compound & space group & case & theory & remark & result & measured \\
\hline
Ge$_{2}$Sb$_{2}$Te$_{5}$ & #8 & ε$_{biax}$ = -1% in the (001) plane & DFT-LDA & - & computed E$_{gap}$ 0.00 eV & Ge2Sb2Te5 (hexagonal): optical gap = 0.5 eV (degenerate p-type, Burstein-Moss shifted) \\
Ir4InAlB4 & C2/m & - & GGA-PBE & - & computed E$_{gap}$ 0.00 eV & - \\
TaNb3VN5 & R3m & at 6 GPa & r2SCAN meta-GGA & - & a-axis length 3.064 Å; c 37.47 Å; mass per unit volume 9.495 g/cm³; average distance from each atom to its closest neighbor 2.145 Å; shortest N–X distance (X in the first shell) 2.061 Å; longest N–X distance (X = first-shell neighbor) 2.221 Å & - \\
ZrNbN$_{2}$ & #187 & - & GGA-PBE & doubtful: it includes the strain energy of another functional's geometry & formation energy from the elements -1.42 eV atom⁻¹ & - \\
Al5NP2As2 & R3m & - & GGA-PBE & - & formation energy from the elements -0.49 eV atom⁻¹ & - \\
IrPtGeSi & Pm & - & GGA-PBEsol & - & electronic DOS in a window of about ±0.2 eV centered on the Fermi energy 0.160 states/eV per atom & - \\
Fe$_{6}$PtNi & #123 & ε$_{biax}$ = -0.75% in the (110) plane & GGA-PBEsol & - & volume 11.7 Å³ per atom & - \\
Ta$_{2}$Ru$_{2}$PtCo$_{3}$ & #12 & - & r2SCAN meta-GGA & - & electronic DOS in a window of about ±0.2 eV centered on the Fermi energy 0.796 states/eV per atom & - \\
SnSi$_{2}$O$_{6}$ & #5 & ε$_{biax}$ = -0.75% in the (001) plane & PET-OMAD-S (machine-learned potential) & - & E$_{strain}$ 0.317 meV/atom; direction-averaged in-plane stress σ$_{ip}$ (positive for tension) -0.452 GPa & - \\
hexagonal diamond Si & P63/mmc & - & MACE-MPA-0 (machine-learned potential) & - & volume 20.6 Å³ per atom & Si (Fd-3m): volume = 20.02 Å³/atom (298 K, diffraction) \\
shcherbinaite (V$_{2}$O$_{5}$) & - & - & GGA-PBEsol & - & reciprocal of the direction-averaged inverse hole effective mass 2.931 mₑ & - \\
ZrSi$_{3}$O$_{8}$ & #42 & ε$_{biax}$ = +1.5% in the (100) plane & GGA-PBEsol & - & volume 20.9 Å³ per atom & - \\
ordered Ge$_{1.5}$Si$_{1.5}$N$_{4}$ & #5 & - & PET-OMat-S (machine-learned potential) & - & compression modulus 216 GPa & - \\
ordered In$_{0.5}$Al$_{0.5}$Sb & #115 & +1.6% [001] uniaxial strain & GGA-PBE & - & volume 33.6 Å³ per atom & - \\
CaZnO$_{2}$ & #156 & - & r2SCAN+rVV10 & - & computed smallest valence-to-conduction band gap at the same k-point 2.056 eV & - \\
HfTaSi$_{4}$ & #13 & - & GGA-PBEsol & - & formation energy from the elements -0.59 eV atom⁻¹ & - \\